Computed values

Within PET-OMat-S (machine-learned potential), HfZr2Ni3 (Amm2) is found to have a VRH shear modulus G of 40.02 GPa and a modulus of elasticity (Hill average) of 109.7 GPa.

Within DFT-LDA, Tl$_{2}$VCS (P-6m2) (magnetic moments reversed on every other (10-10) plane) is found to have a DOS near E$_{F}$ (about ±0.4 eV) of 0.593 states/eV per atom and an energy relative to the solution obtained from ferromagnetic initial spins of 1.94 meV per V atom.

chromium disulfide (I-42d) was studied in DFT-LDA, where its enthalpy of formation equals -0.45 eV atom⁻¹.

Within vdW-DF-C09, Ba$_{2}$ZrHfO$_{6}$ (P4/mmm) (remark: doubtful) is found to have a hole effective mass (harmonic mean over directions) of 1.211 m0.

GeSb$_{2}$Se$_{2}$Te$_{2}$ (R-3m) was studied in GGA-PBEsol, where its DOS near E$_{F}$ (about ±0.2 eV) equals 0.118 states/eV per atom.

Zn$_{3}$TlPAs$_{2}$ (P-6m2) was studied in GGA-PBEsol, where its enthalpy of formation equals 0.00 eV atom⁻¹.

Within GGA-PBEsol, WTeMoO$_{9}$ (P3m1) is found to have a CBM effective mass of 0.59 m0.

Within GGA-PBEsol, NaInSe$_{2}$ (R-3m) (uniaxial strain ε = +2.4% along [1-100]) is found to have a mean ε$_{trans}$ of -0.634 %.

caesium selenide (P6$_{3}$/mmc) was studied in PBE+D3, where its mean atomic volume equals 44.0 A^3/atom.

In$_{2}$PAs (Pca2$_{1}$) was studied in PBE+D3, where its enthalpy of formation equals -0.16 eV atom⁻¹.

Within GGA-PBE, Hf$_{2}$ZrNbO$_{8}$ (Pmm2) ((001) in-plane biaxial strain of +1.5%, no out-of-plane cell relaxation) is found to have a strain-induced change in total energy of 8.501 meV per atom and a mean in-plane stress (negative in compression) of 8.277 GPa.

Within MACE-MPA-0 (machine-learned potential), AgAl (R-3m) (uniaxial strain ε = -3% along [1-100]) is found to have a mean atomic volume of 16.7 A^3/atom.

La2FeAlO6 (Fm-3m) (at 12 GPa) was studied in GGA-PBEsol (remark: doubtful: the cells may be in different spin or electronic states, so their differences needn't come from the stated change), where its calculated E$_{gap}$ equals 0.00 eV.

InGa$_{2}$Al$_{3}$N$_{6}$ (P3m1) (-0.8% isotropic strain within the (10-10) plane) was studied in GGA-PBE (remark: doubtful), where its mean clamped-ion dielectric constant equals 5.545 and its mean long-wavelength refractive index equals 2.355.

Within r2SCAN meta-GGA, CdHgZnSe$_{3}$ (Cm) is found to have a CBM effective mass of 0.06 m0.

Pb$_{2}$HfTiO$_{6}$ (Amm2) was studied in r2SCAN meta-GGA (remark: doubtful), where its CBM effective mass equals 1.24 m0.

Within SCAN, BeO (F-43m) (remark: without LO-TO splitting) is found to have a highest optical phonon frequency at Γ of 719 cm-1. In experiments on BeO (bromellite, P63mc), the highest zone-centre phonon is 1097 cm⁻¹ (Raman).

ZrMoCN (P3m1) (uniaxial strain ε = -1.5% along [0001]) was studied in r2SCAN meta-GGA, where its a-axis lattice constant equals 3.127 angstrom, its lattice parameter c equals 5.546 angstrom, its density equals 7.540 g cm⁻³, its average distance from each atom to its closest neighbor equals 2.228 angstrom, its distance from carbon to the closest atom in its first coordination shell equals 2.176 angstrom and its largest C–ligand distance in the first coordination shell equals 2.371 angstrom.

Within GGA-PBE, Zn$_{4}$InScO$_{7}$ (P6$_{3}$/mmc) (in the Zn$_{4}$InGaO$_{7}$ lattice) is found to have a CBM effective mass of 0.22 m0.

nickel monoxide (R-3m) was studied in MACE-MPA-0 (machine-learned potential), where its VRH shear modulus G equals 116.8 GPa, its modulus of elasticity (Hill average) equals 293.1 GPa, its Poisson's ratio (Voigt–Reuss–Hill average) equals 0.255, its polycrystalline longitudinal sound velocity equals 7.409 km s⁻¹, its polycrystalline shear wave velocity equals 4.250 km s⁻¹ and its θ$_{D}$ from elastic constants equals 661.6 K. In experiments on it, the shear modulus is 90.5 GPa (trigonal, single crystal, 296 K, Hill average from single-crystal constants, ultrasonic pulse), the Young's modulus is 231.9 GPa (single crystal, 298 K, Voigt-Reuss-Hill average of measured pseudocubic elastic constants), the Poisson's ratio is 0.28 (single crystal, 298 K, Voigt-Reuss-Hill average of measured pseudocubic elastic constants), the longitudinal speed of sound is 6.58 km/s (trigonal, single crystal, 296 K, Hill average from single-crystal constants, ultrasonic pulse), the transverse speed of sound is 3.651 km/s (trigonal, single crystal, 296 K, Hill average from single-crystal constants, ultrasonic pulse) and the Debye temperature is 571.8 K (trigonal, single crystal, 300 K, from elastic constants, ultrasonic pulse).

Within GGA-PBEsol, Al6P5As (P-4m2) is found to have an enthalpy of formation of -0.55 eV atom⁻¹.

Within GGA-PBE, AuAgCu2 (P4/mmm) (remark: doubtful: it relaxed to a cell whose proportions differ from the given one's by over 8%) is found to have a DOS near E$_{F}$ (about ±0.2 eV) of 0.259 states/eV per atom and an average band velocity magnitude at E$_{F}$ of 10.70 10⁵ m/s.

Within PBE+U, Mg$_{2}$GdCu$_{9}$ (P6$_{3}$/mmc) is found to have an a-axis lattice constant of 5.048 angstrom and a lattice parameter c of 16.23 angstrom. In the lab, it shows a = 5.02, c = 16.21 Å (hexagonal, ordered CeNi3-derived, 300 K, powder x-ray diffraction).

CdMnTe$_{2}$ (Cmmm) was studied in PBE0, where its calculated E$_{gap}$ equals 0.00 eV. In experiments on CdMnTe2 (alloy, F-43m), the band gap is 2.1 eV (293 K, optical absorption edge).